{"compound": "Hf-W-Pd compound Hf₂WPd", "space_group": "P4/mmm", "method": "HSE06", "volume [Å³/atom]": 18.3}
{"compound": "AuAsTe₄", "space_group": "C2/m", "system": "+1.5% [100] uniaxial strain", "method": "MACE-MPA-0 (machine-learned potential)", "volume [Å³/atom]": 27.8}
{"compound": "Hf3Ti2In", "space_group": "Cmmm", "system": "at 6 GPa", "method": "r2SCAN+D3(BJ)", "volume [Å³/atom]": 19.1}
{"compound": "half-Heusler TaFeSb", "space_group": "F-43m", "method": "PBEsol", "volume [Å³/atom]": 17.0}
{"compound": "Nb-W-Mo compound Nb₃W₂Mo", "space_group": "P2/m", "system": "+0.75% [001] uniaxial strain", "method": "PBEsol", "volume [Å³/atom]": 16.5}
{"compound": "W-Au-Ni compound WAuNi₂", "space_group": "I-4m2", "method": "r2SCAN", "volume [Å³/atom]": 13.3}
{"compound": "ScAsO₃", "space_group": "R3m", "method": "SevenNet-0+D3(BJ) (machine-learned potential)", "volume [Å³/atom]": 14.5}
{"compound": "Ca-La-Pd-Cu compound CaLaPdCu", "space_group": "Amm2", "method": "PBEsol", "volume [Å³/atom]": 23.6}
{"compound": "cadmium oxide CdO", "space_group": "I4/m", "method": "PET-OMat-S (machine-learned potential)", "volume [Å³/atom]": 20.2, "measured": "CdO (Fm-3m): volume 12.94 Å³/atom (diffraction)"}
{"compound": "HfTiN₂O", "space_group": "I4mm", "system": "(110) biaxial strain, ε = +0.8%", "method": "r2SCAN", "volume [Å³/atom]": 15.9}
{"compound": "copper nickel silicide CuNiSi₄", "space_group": "R-3m", "method": "r2SCAN", "volume [Å³/atom]": 13.9}
{"compound": "titanium tantalum niobium carbide TiTa₂NbC₄", "space_group": "Pmm2", "method": "HSE06", "volume [Å³/atom]": 10.8}
{"compound": "Au-Sn compound Au₅Sn", "space_group": "R32", "method": "HSE06", "volume [Å³/atom]": 18.4, "measured": "volume 17.88 Å³/atom (diffraction)"}
{"compound": "strontium tantalum oxide SrTa₂O₆", "space_group": "P4/mmm", "method": "HSE06", "volume [Å³/atom]": 13.6, "measured": "SrTa2O6 (Pnma): volume 13.12 Å³/atom (diffraction)"}
{"compound": "lanthanum scandium oxide LaSc₃O₆", "space_group": "R3", "method": "SevenNet-0 (machine-learned potential)", "volume [Å³/atom]": 13.0}
{"compound": "Ru-Ga compound RuGa₂", "space_group": "Fddd", "system": "(001) biaxial strain, ε = +2.25%", "method": "r2SCAN", "volume [Å³/atom]": 14.4}